According to DFT (PBEsol), TlNaCu$_{2}$Se$_{2}$ (#164) has a cell volume per atom of 21.3 Å3/atom.

According to DFT (PBEsol), WO2 (Fm-3m) (at 5 GPa) has a cell volume per atom of 9.6 Å3/atom. Experimentally, WO2 (P21/c) at ambient pressure has a volume of 11.09 Å³/atom (diffraction).

At the DFT (PBEsol) level, CaCdVO$_{4}$ (#8) shows a cell volume per atom of 13.4 Å3/atom.

According to DFT (LDA), Ga$_{5}$P$_{4}$As (#160) has a cell volume per atom of 20.2 Å3/atom.

At the hybrid DFT (HSE06) level, Co3Pt (Pm-3m) shows a cell volume per atom of 12.7 Å3/atom.

According to mBEEF, NaSbSe2 (R-3m) has a cell volume per atom of 25.6 Å3/atom.

According to r²SCAN+SOC, Ti$_{5}$NbC$_{3}$N$_{3}$ (#156) has a cell volume per atom of 10.0 Å3/atom.

According to DFT (LDA), In$_{2}$AlGaSbAs$_{3}$ (#8) has a cell volume per atom of 26.2 Å3/atom.